compound; space group; case; theory; result; measured
Ir4ScSr; #216; -; GGA-PBEsol; "a 7.489 angstrom; density 14.25 g/cm^3; nearest-neighbor distance averaged over all atoms 2.796 angstrom; shortest Sr–neighbor distance in the first coordination shell 3.106 angstrom; longest Sr–neighbour distance in the first coordination sphere 3.243 angstrom"; -
AlGaAs2; P1; -; DFT-LDA; "a 3.973 angstrom; cell parameter along the b axis 6.878 angstrom; c lattice constant 7.653 angstrom; density 4.580 g/cm^3; nearest-neighbor distance averaged over all atoms 2.436 angstrom"; -
Ni2O4Zn; #88; -; GGA-PBEsol; "a 5.780 angstrom; c lattice constant 8.130 angstrom; density 6.035 g/cm^3; nearest-neighbor distance averaged over all atoms 1.930 angstrom; minimum nearest-neighbour distance for Ni 1.926 angstrom"; -
ordered In0.5Ga0.5As; #156; +0.75% equibiaxial strain in (11-20); GGA-PBEsol; "a 4.165 angstrom; c lattice constant 6.902 angstrom; density 5.389 g/cm^3; nearest-neighbor distance averaged over all atoms 2.518 angstrom; shortest In–neighbor distance in the first coordination shell 2.592 angstrom; longest In–neighbour distance in the first coordination sphere 2.648 angstrom"; -
Hf2N4TiZr; #10; -; GGA-PBEsol; "a 5.445 angstrom; cell parameter along the b axis 3.153 angstrom; c lattice constant 5.450 angstrom; density 10.40 g/cm^3; nearest-neighbor distance averaged over all atoms 2.213 angstrom; lattice angle β of the conventional cell 109.6 deg"; -
TiCoAgAl; P4mm; -1.2% biaxial strain in the (001) plane; GGA-PBEsol; "a 2.806 angstrom; c lattice constant 7.081 angstrom; density 7.199 g/cm^3; nearest-neighbor distance averaged over all atoms 2.547 angstrom; shortest Al–neighbor distance in the first coordination shell 2.451 angstrom; longest Al–neighbour distance in the first coordination sphere 2.981 angstrom"; -
CuI (copper(I) iodide); -; free-standing 2D crystal; GGA-PBE; "a 4.120 angstrom; nearest-neighbor distance averaged over all atoms 2.671 angstrom; height difference Δz between the highest and lowest atoms 3.401 angstrom"; -
Ir2NiPtSi4; #6; -; GGA-PBE; "a 5.421 angstrom; cell parameter along the b axis 3.495 angstrom; c lattice constant 6.020 angstrom; density 10.92 g/cm^3; nearest-neighbor distance averaged over all atoms 2.396 angstrom; lattice angle β of the conventional cell 90.19 deg"; -
CaMn4O8; R-3m; -0.5% biaxial strain in the (0001) plane; GGA-PBEsol; "a 5.582 angstrom; c lattice constant 16.71 angstrom; density 4.284 g/cm^3; nearest-neighbor distance averaged over all atoms 1.942 angstrom; shortest O–neighbor distance in the first coordination shell 1.893 angstrom; longest O–neighbour distance in the first coordination sphere 1.930 angstrom"; -
lithium formate monohydrate (LiCH3O3); -; -; r2SCAN+D3(BJ); "a 9.895 angstrom; c lattice constant 4.779 angstrom; density 1.576 g/cm^3; nearest-neighbor distance averaged over all atoms 1.197 angstrom; shortest O–neighbor distance in the first coordination shell 0.980 angstrom; longest O–neighbour distance in the first coordination sphere 1.257 angstrom"; a = 9.989, b = 6.504, c = 4.856 Å (X-ray diffraction, on the paper's own axes)
AsCdHgI; #160; -2% equibiaxial strain in (0001); DFT-LDA; "a 4.349 angstrom; c lattice constant 22.55 angstrom; density 6.944 g/cm^3; nearest-neighbor distance averaged over all atoms 2.615 angstrom; shortest Cd–neighbor distance in the first coordination shell 2.517 angstrom; longest Cd–neighbour distance in the first coordination sphere 2.517 angstrom"; -
Pb2AlTaO6; P4/mmm; at 8 GPa; GGA-PBE; "a 3.936 angstrom; c lattice constant 7.778 angstrom; density 9.898 g/cm^3; nearest-neighbor distance averaged over all atoms 2.075 angstrom; average Al-site bond length (6 nearest neighbors) 1.948 angstrom"; -
AgLaPb5; #123; -0.75% equibiaxial strain in (001); GGA-PBEsol; "a 4.960 angstrom; c lattice constant 8.120 angstrom; density 10.66 g/cm^3; nearest-neighbor distance averaged over all atoms 3.119 angstrom; shortest La–neighbor distance in the first coordination shell 3.449 angstrom; longest La–neighbour distance in the first coordination sphere 4.060 angstrom"; -
CGe2Si2Zr; #156; -; GGA-PBEsol; "a 3.142 angstrom; c lattice constant 11.45 angstrom; density 5.169 g/cm^3; nearest-neighbor distance averaged over all atoms 2.209 angstrom"; -
Co2B; I4/mcm; -; GGA-PBE; "a 4.949 angstrom; c lattice constant 4.253 angstrom; density 8.205 g/cm^3; nearest-neighbor distance averaged over all atoms 2.126 angstrom; shortest B–neighbor distance in the first coordination shell 2.126 angstrom; longest B–neighbour distance in the first coordination sphere 2.127 angstrom"; a = 5.006, c = 4.212 Å (tetragonal), density 8.05 g/cm³ (tetragonal)
SC16 gallium arsenide; -; -3% equibiaxial strain in (111); DFT-LDA; "a 6.801 angstrom; density 6.118 g/cm^3; nearest-neighbor distance averaged over all atoms 2.406 angstrom; shortest As–neighbor distance in the first coordination shell 2.402 angstrom; longest As–neighbour distance in the first coordination sphere 2.468 angstrom; lattice strain perpendicular to the (111) planes 2.034 %"; unstrained GaAs (cubic, F-43m): density 5.3 g/cm³ (single crystal)
As2BaNiPd; #119; -0.5% equibiaxial strain in (110); GGA-PBEsol; "a 4.271 angstrom; c lattice constant 11.18 angstrom; density 7.368 g/cm^3; nearest-neighbor distance averaged over all atoms 2.634 angstrom; shortest As–neighbor distance in the first coordination shell 2.440 angstrom; longest As–neighbour distance in the first coordination sphere 2.440 angstrom"; -
Mg2ZnCl6; C2/m; -1% biaxial strain in the (001) plane; PBE+D3(BJ); "a 6.159 angstrom; cell parameter along the b axis 10.67 angstrom; c lattice constant 6.231 angstrom; density 2.806 g/cm^3; nearest-neighbor distance averaged over all atoms 2.472 angstrom; shortest Cl–neighbor distance in the first coordination shell 2.466 angstrom"; -
BaMnO5Y2; #140; -; PBE+U; "a 6.607 angstrom; c lattice constant 11.77 angstrom"; -
NiPtV; #15; +2.4% equibiaxial strain in (001); GGA-PBEsol; "a 4.617 angstrom; cell parameter along the b axis 8.069 angstrom; c lattice constant 4.505 angstrom; density 12.91 g/cm^3; nearest-neighbor distance averaged over all atoms 2.587 angstrom; shortest Pt–neighbor distance in the first coordination shell 2.585 angstrom"; -
ordered InTe0.5Se0.5; #160; -; PBE+D3(BJ); "a 4.190 angstrom; c lattice constant 25.44 angstrom; density 5.618 g/cm^3; nearest-neighbor distance averaged over all atoms 2.755 angstrom"; -
O5SbTa; #10; +2.4% equibiaxial strain in (001); GGA-PBE; "a 6.986 angstrom; cell parameter along the b axis 3.951 angstrom; c lattice constant 7.733 angstrom; density 6.274 g/cm^3; nearest-neighbor distance averaged over all atoms 1.962 angstrom; shortest O–neighbor distance in the first coordination shell 1.908 angstrom"; -
LaCuOSe; P4/nmm; +3% biaxial strain in the (001) plane; GGA-PBEsol; "a 4.137 angstrom; c lattice constant 8.329 angstrom; density 6.929 g/cm^3; nearest-neighbor distance averaged over all atoms 2.438 angstrom; shortest Se–neighbor distance in the first coordination shell 2.498 angstrom; longest Se–neighbour distance in the first coordination sphere 2.498 angstrom"; unstrained LaCuOSe (P4/nmm): a = 4.067, c = 8.797 Å (powder, X-ray diffraction)
CsCaVF7; Cmcm; -; PBE+U; "a 6.800 angstrom; cell parameter along the b axis 11.28 angstrom; c lattice constant 8.473 angstrom"; -